Zn2PbSn in Pm, -1% biaxial strain in the (001) plane | DFT-PBE | D(E) averaged from about 0.2 eV below to about 0.2 eV above EF 0.402 states/eV per atom | mean Fermi velocity ⟨vF⟩ 11.17 10⁵ m/s | energy difference ΔE with respect to the unstrained lattice 1.245 meV/atom | average in-plane normal stress (+ tensile, − compressive) -0.816 GPa
tetragonal MgCdS₂ in I4̄2d | DFT (LDA) | heat of formation -1.10 eV per atom
NaInTe2 in I4/mcm | DFT-PBEsol (remark: doubtful: it includes the strain energy of another functional's geometry) | heat of formation -0.55 eV per atom
rhombohedral Mo₆SbS₈ in R3̄, +3% biaxial strain in the (0001) plane | DFT-PBEsol | D(E) averaged from about 0.4 eV below to about 0.4 eV above EF 0.451 states/eV per atom | energy difference ΔE with respect to the unstrained lattice 13.72 meV/atom | average in-plane normal stress (+ tensile, − compressive) 3.852 GPa
monoclinic CuZr in Cm, -0.75% biaxial strain in the (001) plane | DFT-PBE | D(E) averaged from about 0.2 eV below to about 0.2 eV above EF 1.044 states/eV per atom | energy difference ΔE with respect to the unstrained lattice 0.873 meV/atom | average in-plane normal stress (+ tensile, − compressive) -0.724 GPa
tetragonal zirconium germanate in P4̄m2 | DFT-PBE | theoretical density 5.718 g/cm^3 | mean distance to the closest neighbouring atom 1.960 Å | a-axis lattice constant 3.465 Å | c lattice constant 5.512 Å | mean distance d_avg of the 4 nearest atoms from the Ge site 1.930 Å
orthorhombic dicalcium ruthenate in Cmce | DFT-PBEsol | heat of formation -2.24 eV per atom
orthorhombic Ca₂ZrTiO₆ in Pmm2 | MACE-MPA-0 (machine-learned potential) | cell volume per atom 14.3 Å³ per atom
cubic Y₆Fe₁₆Al₇ in Fm3̄m | DFT-PBE | largest on-site spin moment 1.820 Bohr magnetons
rhombohedral KSbS₂ in R3̄m | PET-MAD-S 1.6+D3(BJ) (machine-learned potential) | single-crystal elastic constant C44 30.22 GPa
trigonal Fe₃Mn₆GeSi₂ in P3̄m1, -1.5% biaxial strain in the (0001) plane | DFT-PBEsol (remark: doubtful) | energy difference ΔE with respect to the unstrained lattice 8.811 meV/atom
PbSiCSn in P3m1 | r²SCAN+rVV10+SOC | D(E) averaged from about 0.4 eV below to about 0.4 eV above EF 0.324 states/eV per atom
Sr2TiRuO6 in P4/mmm, +1.5% biaxial strain in the (001) plane | optB88-vdW | cell volume per atom 12.5 Å³ per atom
monoclinic Si₅C₇ in Cm, +1% biaxial strain in the (010) plane, other dimensions held | DFT (r2SCAN) | D(E) averaged from about 0.4 eV below to about 0.4 eV above EF 0.089 states/eV per atom | energy difference ΔE with respect to the unstrained lattice 2.675 meV/atom | average in-plane normal stress (+ tensile, − compressive) 3.872 GPa
monoclinic Mg₂GaAl₃O₈ in Cm, +0.75% uniaxial strain along [010] | MACE-MPA-0 (machine-learned potential) | cell volume per atom 10.4 Å³ per atom
tetragonal AgO₄I in I4̄2m | PET-OMAD-S+D3(BJ) (machine-learned potential) | cell volume per atom 15.2 Å³ per atom; vs measured: AgO4I (I41/a): volume 14.51 Å³/atom (diffraction)
rhombohedral SrMn₂V₂O₈ in R3̄ | PBE+U | largest on-site spin moment 4.570 Bohr magnetons
trigonal GaAlN₂ in P3m1, -2.4% biaxial strain in the (11-20) plane, other dimensions held | PBE0@PBE | calculated Eg 4.92 eV
trigonal W₂Ta₂S₃Se₅ in P3m1 | PW91 (remark: doubtful: it includes the strain energy of another functional's geometry) | heat of formation -0.75 eV per atom
rock-salt PbSe in Fm-3m, +1% biaxial strain in the (111) plane | PET-OMAD-S (machine-learned potential) (remark: without LO-TO splitting) | highest phonon wavenumber at q = 0 (without LO–TO splitting) 52 cm-1; vs measured: unstrained PbSe (rock-salt, Fm-3m): zone-centre TO phonon 5.5 meV
InNi3 in I4/mmm, on the lattice of TaNi3 | DFT-PBEsol | total magnetic moment per atom 0.00 μB per atom
monoclinic GaAl₃O₆ in Cm, -1% uniaxial strain along [100] | WC | electron effective mass 0.34 m₀
hexagonal V₄CP₂ in P6̄2m | PET-OMAD-S (machine-learned potential) | cell volume per atom 11.5 Å³ per atom
rhombohedral AuZn₃ in R3̄m, on the lattice of AuAg3 | SCAN (remark: doubtful) | D(E) averaged from about 0.2 eV below to about 0.2 eV above EF 0.301 states/eV per atom | mean Fermi velocity ⟨vF⟩ 10.95 10⁵ m/s